When AlSrF5 [C2/c, No. 15] is calculated with r2SCAN, the calculated density is 3.42 g/cc and the atomization energy per atom is 5.41 eV atom⁻¹.
When CH3NH3SnI3 [R3m, No. 160] is calculated with r2SCAN, the formation energy is -0.39 eV atom⁻¹.
When LiCrTe2 [I41/amd] is calculated with r2SCAN, the magnetic moment per atom is 0.77 μ_B/atom.
We ran PBE on AlPO4 [C2, No. 5] and found that its calculated density is 1.90 g/cc, its decomposition energy (negative if stable) is 15 meV/atom and its atomization energy per atom is 5.85 eV atom⁻¹. When AlPO4 (hexagonal, P3121) is measured, the density is 2.59 g/cm³ (298 K).
We ran r2SCAN on ZrZn2Al [P4/mmm] and found that its V/N is 16.5 Å³/atom.
When BiGeTe3 [R-3, No. 148] is calculated with r²SCAN+rVV10, the V/N is 33.9 Å³/atom.
When PtIrCeB [P3212, No. 153] is calculated with PBE, the shear elastic modulus is 34.5 GPa and the Young's modulus is 97 GPa.
When LaPtGaSi2 [I4mm] is calculated with r2SCAN, the calculated band-gap energy is 0.00 eV.
When TlMn2AsTe [I4mm, No. 107] is calculated with r2SCAN, the formation energy is -0.45 eV atom⁻¹.
When PtCeSr2O6 [C2/m, No. 12] is calculated with r2SCAN, the calculated band-gap energy is 1.66 eV.
We ran BEEF-vdW on Ta2Hf3Ge3C [P63/mcm, No. 193] (compare: mixture) and found that its formation energy calculated with the BEEF-vdW functional is -0.683 eV atom⁻¹, its BEEF-vdW ensemble spread in E_form is 0.144 eV atom⁻¹, its spread in the energy relative to the mixture of competing phases is 19 meV/atom and its proportion of ensemble members predicting it to be more stable than the competing-phase mixture is 100 %.
When YbCN3H3 [P63/m, No. 176] is calculated with PBE, the V/N is 10.5 Å³/atom. Experiment gives it a volume of 9.99 Å³/atom (293 K, diffraction).